DFT results

With SevenNet-l3i5 (machine-learned potential), we obtain for CaZn3O4 [C2/m] a volume of 11.3 Å³ per atom. Calculations on ordered Ba0.5Sr0.5TiO3 [P4/mmm] (ε_biax = -3% in the (110) plane) with rigid-ion Morse (force field) yield a volume of 11.9 Å³ per atom. With PBE, we obtain for ordered Ba0.5Sr0.5Hf0.5Ti0.5O3 [F-43m] a volume of 13.5 Å³ per atom. With SevenNet-0 (machine-learned potential), we obtain for PrNi2B2C [I4/mmm] (ε_biax = -1.2% in the (110) plane) a volume of 11.4 Å³ per atom. With PET-OMAD-S (machine-learned potential), we obtain for BiIn3O6 [R3] a volume of 13.6 Å³ per atom. Calculations on LiAgO [I4/mmm] (started as I4/mmm) with SevenNet-0 (machine-learned potential) yield a volume of 13.9 Å³ per atom. Calculations on YPt2Ga2 [I4/mmm] (ε_biax = -1.5% in the (110) plane) with PET-OMAD-S (machine-learned potential) yield a volume of 17.4 Å³ per atom. With PBEsol, we obtain for Fe7Pt8Ni [Cmmm] (P = 8 GPa) a volume of 12.9 Å³ per atom. With SevenNet-0 (machine-learned potential), we obtain for Fe2Co2PtNi3 [Pmm2] (-0.8% uniaxial strain along [100]) a volume of 11.7 Å³ per atom. With PET-MAD-S 1.6 (machine-learned potential), we obtain for In6PAs5 [Cm] a volume of 28.0 Å³ per atom. With MACE-MPA-0 (machine-learned potential), we obtain for Ba2ZrSnO6 [Fm-3m] a volume of 15.0 Å³ per atom. Calculations on CaCuO2 [P4/mmm] with vdW-DF-cx yield a volume of 11.7 Å³ per atom. With AM05, we obtain for NbSiC2 [R3m] a volume of 12.1 Å³ per atom. With r²SCAN, we obtain for 2H-silicon carbide [P6_3mc] (ε_biax = -0.75% in the (0001) plane) a volume of 10.2 Å³ per atom. As measured, unstrained SiC (P63mc) has a volume of 10.34 Å³/atom (diffraction). Calculations on K2AlBZrO6 [R3m] with PBE yield a volume of 14.6 Å³ per atom. With PBE, we obtain for InAu3O2 [R-3m] a volume of 20.5 Å³ per atom. With PBEsol, we obtain for CuAl3 [R-3m] a volume of 15.0 Å³ per atom. With PBE+D3(BJ), we obtain for chlorargyrite (silver chloride) (ε_biax = +1.5% in the (110) plane) a volume of 21.3 Å³ per atom. In experiments on unstrained AgCl (Fm-3m), the volume is 21.33 Å³/atom (diffraction). With GFN1-xTB (tight binding), we obtain for In5GaN6 [P3m1] (+0.5% uniaxial deformation along [0001]) a volume of 16.6 Å³ per atom. Calculations on ordered Sn0.5Ge0.5O2 [Cmmm] (+4.5% uniaxial deformation along [100]) with LDA yield a volume of 10.7 Å³ per atom. With BLYP, we obtain for C54 titanium disilicide a volume of 15.1 Å³ per atom. When it is measured, the volume is 14.14 Å³/atom (diffraction). With PET-OMAD-S (machine-learned potential), we obtain for Ge4SnSeTe4 [R3m] a volume of 26.2 Å³ per atom. With PET-OMat-S (machine-learned potential), we obtain for beta-manganese dioxide (+2.25% uniaxial deformation along [110]) a volume of 9.9 Å³ per atom. Measurements on unstrained MnO2 (P42/mnm) find a volume of 9.24 Å³/atom (diffraction). Calculations on hafnia [Pca2_1] with LDA yield a volume of 10.6 Å³ per atom. Measurements on HfO2 (P21/c) find a volume of 11.53 Å³/atom (diffraction). With PBEsol, we obtain for PdNiB2 [Pmn2_1] a volume of 9.1 Å³ per atom. With SevenNet-l3i5 (machine-learned potential), we obtain for SrMg2N2 [P4mm] (-0.5% uniaxial deformation along [100]) a volume of 16.8 Å³ per atom. With PBEsol, we obtain for Fe2Mn [I4/mmm] (remark: doubtful) a volume of 10.4 Å³ per atom. Calculations on L10 CoNi [P4/mmm] (at 15 GPa) with r²SCAN yield a volume of 10.0 Å³ per atom. Calculations on NaMn2TlF7 [Imm2] with PBE+U yield a volume of 15.2 Å³ per atom. Calculations on In3Al5Sb8 [P3m1] with PBEsol yield a volume of 31.2 Å³ per atom. With PBEsol, we obtain for ordered LiTa0.5Nb0.5O3 [R3] (ε_biax = -1.5% in the (0001) plane) a volume of 10.8 Å³ per atom. With rigid-ion Morse (force field), we obtain for SnSi2O6 [C2/c] (ε_biax = +1% in the (100) plane) a volume of 12.4 Å³ per atom.